First-principles data

MS2 gives SrYAuSTe₂ [Cmcm] (remark: doubtful: it includes the strain energy of another functional's geometry) a formation energy of -1.39 eV per atom.

r2SCAN predicts that MoRu₃ [P6₃/mmc] (lattice parameters set to MoCo₃ values) has an average nearest-neighbour interatomic distance of 2.519 Å and an average of the 12 shortest interatomic distances from the Ru site of 2.522 Å.

OFR2 predicts that LaRhTe [F4̄3m] (lattice parameters set to ScRhTe values) has a calculated minimum direct band gap of 1.213 eV.

PBEsol gives VNb₂Rh₃ [P4/mmm] a D(E) averaged from about 0.2 eV below to about 0.2 eV above EF of 0.929 states/eV per atom, a Hill-averaged shear modulus GH of 92.33 GPa, a VRH Young's modulus of 246.3 GPa, a c11 of 403.4 GPa, a c12 of 134.9 GPa and a c13 of 189.6 GPa.

HSE06 gives Zn₂Cd₃SSe₄ [Imm2] ((001) plane strained biaxially by +1.5%, remaining dimensions unchanged) an average nearest-neighbour interatomic distance of 2.524 Å, a minimum first-shell distance around Zn of 2.492 Å and a longest center-to-vertex distance in the Zn coordination polyhedron of 2.533 Å.

SevenNet-l3i5+D3(BJ) (machine-learned potential) gives LiNbOsSi [F-43m] (remark: without LO-TO splitting) a highest phonon wavenumber at q = 0 (without LO–TO splitting) of 425 cm^-1.

HSE06 gives Ga₂AsBi [I4̄2d] a volume per atom of 27.1 A^3/atom.

PBEsol gives HfRuCu₄ [F4̄3m] a bulk modulus of 194 GPa.

MN15 predicts that Zr2PtS6 [P-3m1] (+2% uniaxial strain along [1-100]) has a calculated minimum direct band gap of 3.555 eV.

r2SCAN predicts that NaInSTe [Cc] has a formation energy of -0.91 eV per atom.

LDA gives 1T-tin disulfide (under biaxial strain of -3% in the (0001) plane) a volume per atom of 21.0 A^3/atom.

In experiments on unstrained SnNb2O6 (C2/c), the band gap is 2.4 eV. LDA predicts that tin niobate [C2/c] (-3.6% uniaxial deformation along [100]) has a calculated VBM–CBM gap of 1.70 eV.

PET-OMat-S (machine-learned potential) predicts that Al4P3As [Pmm2] has a lowest optical phonon frequency at Γ (imaginary shown as negative) of 97.78 cm^-1, a lattice thermal conductivity at room temperature, averaged over x, y and z of 42.42 W/(m·K) and a mean κ_lat of the monoisotopic crystal at room temperature of 42.42 W/(m·K).

HSE06 gives SnNi3Ge2 [P6/mmm] a volume per atom of 14.7 A^3/atom.

r2SCAN gives LiCuInAlTe₃S [P1] a hole effective mass (harmonic mean over directions) of 0.426 m_0, a highest Γ-point phonon frequency of the simulation cell of 386.9 cm^-1 and a mixing enthalpy with respect to I4̄ LiCuInAlTe₄ and I4̄ LiCuInAlS₄ of 21.73 meV atom⁻¹.

PET-OMat-S (machine-learned potential) gives HfGaAl₂ [P4/mmm] a c44 of 54.26 GPa, a Poisson's ratio (Voigt–Reuss–Hill average) of 0.279, a polycrystalline longitudinal sound velocity of 4.715 km s⁻¹, an isotropic aggregate VS of 2.611 km s⁻¹ and an elastic Debye temperature θD of 336.1 K.